Task: estimate the r²SCAN+rVV10 result for monoclinic K$_{3}$Na$_{3}$Sb$_{2}$ [P2$_{1}$/m, monoclinic].
Answer: theoretical density 2.55 g cm⁻³, E$_{hull}$ (compound itself excluded from the hull) 20 meV atom⁻¹ and cohesive energy per atom 2.03 eV atom⁻¹

Q: What does rev-vdW-DF2 give for In2SbP [R3m]?
A: The computed electronic band gap is 0.00 eV.

Task: estimate the DFT (r2SCAN) result for rhombohedral platinum monoboride [R-3m, rhombohedral].
Answer: mean atomic volume 11.6 Å^3/atom
When PtB (P63/mmc) is measured, the volume is 9.91 Å³/atom (diffraction).

Q: What does r²SCAN+U give for cubic Cs$_{2}$NaAlBr$_{6}$ [Fm-3m, cubic]?
A: The magnetic moment is 0.00 μB per atom.